Calculated properties

GGA-PBEsol gives the (11-20) surface of SnGe4Se2Te3 in R3m (4.1 Å film) a conduction band minimum below the vacuum level of 4.02 eV. r²SCAN predicts that a (110)-oriented surface of Hf<sub>3</sub>Mn<sub>2</sub>Pd in P4/mmm (thickness t = 6.7 Å) has a DOS within ~0.2 eV of E<sub>F</sub> of 0.854 states/eV per atom, a DOS spin polarization near E<sub>F</sub> of -47.65 % and a max. atomic spin moment m<sub>s</sub> of 3.234 μB. GGA-PBEsol gives the (110) surface of FePt4 in I4/m (4.3 Å film) an E<sub>vac</sub> − E<sub>F</sub> of 5.61 eV. vdW-DF2 gives a film, in (100) orientation, of AgHfZn (approximately 8 Å thick, indexed in the ordered unit cell, with Au on the outermost Ag sites) a DOS within ~0.2 eV of E<sub>F</sub> of 0.826 states/eV per atom. r²SCAN gives a substitutional P impurity at the Se site (P<sub>Se</sub>) (site 3 of 4) in Cd<sub>5</sub>MgSe<sub>4</sub>Te<sub>2</sub> in P3m1 (1 out of 12) a calculated largest energy gap near the Fermi level of 0.994 eV and a calculated E<sub>LUMO</sub> − E<sub>HOMO</sub> of 0.000 eV. GGA-PBEsol gives a substitutional vanadium impurity at the Mn site in CoMnNi<sub>2</sub> in P4/mmm (1 out of 8) a DOS within ~0.4 eV of E<sub>F</sub> of 1.270 states/eV per atom, a DOS spin polarization near E<sub>F</sub> of 15.28 %, a net magnetic moment of the simulation cell (spin only) of 32.43 μB and a max. atomic spin moment m<sub>s</sub> of 2.748 μB. GGA-PBEsol gives a (11-20)-oriented surface of CdMgSe<sub>3</sub>Zn in P3m1 (thickness t = 4.2 Å) a conduction band minimum below the vacuum level of 3.56 eV. DFT-LDA predicts that AcBr<sub>2</sub>I in Cmcm has an electron band mass of 0.64 mₑ. DFT-LDA gives Mg3Au2In2Ge2 in Cm (remark: doubtful: it includes the strain energy of another functional's geometry) a heat of formation of -0.23 eV/atom. GGA-PBEsol predicts that a (110)-oriented surface of Ag<sub>3</sub>RbTe<sub>2</sub> in C2/m (thickness t = 13.0 Å) has a mean nearest-neighbor separation of 2.869 Å, a z<sub>max</sub> − z<sub>min</sub> of the slab's atomic positions of 11.94 Å and a smallest interatomic separation of 2.606 Å. GAM predicts that a film, in (010) orientation, of BeHg<sub>4</sub>Te<sub>5</sub> (thickness: approx. 9 Å, indexing: ordered cell) has a conduction band minimum below the vacuum level of 3.93 eV. r²SCAN predicts that a substitutional P impurity at the N site (P<sub>N</sub>) (next to 3 Hf and 3 Zr) in C<sub>3</sub>Hf<sub>3</sub>NZr in Cm (1 out of 6) has an a-axis lattice constant of 5.714 Å, a lattice parameter b of 3.299 Å, a lattice parameter c of 21.62 Å, an average of the 6 shortest interatomic distances from the doping site of 2.492 Å and a relative change in volume per atom of 2.051 %. GGA-PBEsol predicts that a neutral B-on-Ge antisite in Sc3Ir3BGe2 in P31m (27-atom cell, from the pure elements) has a formation enthalpy of 1.13 eV. HSE06+D3 gives a nanosheet of At<sub>4</sub>MgSn in C2/m (2L) a conduction band minimum below the vacuum level of 3.34 eV. DD-r²SCANH predicts that InTeH in P1 has a calculated largest energy gap near the Fermi level of 2.454 eV and a calculated E<sub>LUMO</sub> − E<sub>HOMO</sub> of 2.454 eV. BEEF-vdW gives the neutral Nb vacancy (V<sub>Nb</sub>) in NbSi<sub>4</sub>Ti in C2/m (36-atom simulation cell, with respect to the elemental phases) (remark: doubtful: it includes the strain energy of another functional's geometry) a formation enthalpy of 1.74 eV. GGA-PBEsol predicts that Ba2ScPd4Sb3 in P-4m2 has a DOS within ~0.4 eV of E<sub>F</sub> of 0.560 states/eV per atom. r²SCAN predicts that a substitutional Te impurity at the Ta site (Te<sub>Ta</sub>) in ferroelectric LiO<sub>3</sub>Ta (x_Te = 12.5%) (remark: doubtful) has a net magnetic moment of the simulation cell (spin only) of 0.407 μB and a max. atomic spin moment m<sub>s</sub> of 0.070 μB. HSE predicts that O<sub>6</sub>Ta<sub>2</sub>V in C2/m has a mean atomic volume of 12.6 Å^3/atom. In the lab, O6Ta2V (P42/mnm) shows a volume of 11.05 Å³/atom (diffraction). PBEsol+DMFT predicts that the neutral Cl vacancy (V<sub>Cl</sub>) (1-fold site) in Cl<sub>4</sub>Mn in P2/c (30 atoms/cell) has a long-time d-shell moment in the paramagnet (maximum over sites) of 4.042 μB and a max. d-shell μ<sub>inst</sub> of 4.138 μB. HSE12 predicts that a (110)-oriented surface of NbPd<sub>2</sub>Pt<sub>4</sub> in C2/m (thickness t = 10.7 Å) has an E<sub>vac</sub> − E<sub>F</sub> of 5.07 eV. r²SCAN+rVV10 gives Zn substituting for Pt in Pt2NiAl3 in P-4m2 (1 in 8) a DOS within ~0.4 eV of E<sub>F</sub> of 0.496 states/eV per atom. PET-OMat-S (machine-learned potential) gives a (101)-oriented surface of Fe<sub>4</sub>Hf<sub>5</sub>Nb in P4/mmm (thickness t = 12.2 Å) a surface energy σ of 2.34 J/m2. HSE06+D3(BJ) gives a sheet of NbSiSe in P4/nmm (1 layer) (remark: doubtful: it includes the strain energy of another functional's geometry) a heat of formation of -0.68 eV/atom. HSE gives Bi<sub>2</sub>O<sub>7</sub>Si<sub>2</sub> in C2/m a mean interatomic distance between bismuth and its 6 nearest neighbouring atoms of 2.361 Å. r²SCAN gives the (010) surface of Sc2Pt4AlSi in Amm2 (3.5 Å film) a mean nearest-neighbor separation of 2.485 Å, a z<sub>max</sub> − z<sub>min</sub> of the slab's atomic positions of 3.260 Å and a smallest interatomic separation of 2.447 Å. r²SCAN predicts that H<sub>2</sub>HfTe in R3m has a calculated min. direct gap of 1.036 eV. HSE06+D3(BJ) gives the neutral Sn vacancy (V<sub>Sn</sub>) (next to 6 S) in HfS<sub>2</sub>SnTe<sub>2</sub> in P3m1 (36 atoms/cell) a DOS within ~0.4 eV of E<sub>F</sub> of 0.474 states/eV per atom. r²SCAN gives a (11-20)-oriented surface of AlGa<sub>2</sub>Ni<sub>4</sub>Y in R-3m (thickness t = 10.0 Å) a calculated band-gap energy of 0.00 eV. HSEsol predicts that a (11-20)-oriented surface of CaCl<sub>6</sub>SbTl in P312 (thickness t = 3.5 Å) has an ionisation energy of 7.22 eV. r²SCAN predicts that a (010) film of Mn3Fe2Co (about 8 Å thick (on the ordered crystal's own axes)) (remark: doubtful) has a DOS within ~0.2 eV of E<sub>F</sub> of 0.932 states/eV per atom, a DOS spin polarization near E<sub>F</sub> of -14.99 % and a max. atomic spin moment m<sub>s</sub> of 3.542 μB. HSE predicts that double perovskite GeLa<sub>2</sub>MgO<sub>6</sub> has a calculated largest energy gap near the Fermi level of 6.102 eV and a calculated E<sub>LUMO</sub> − E<sub>HOMO</sub> of 6.102 eV.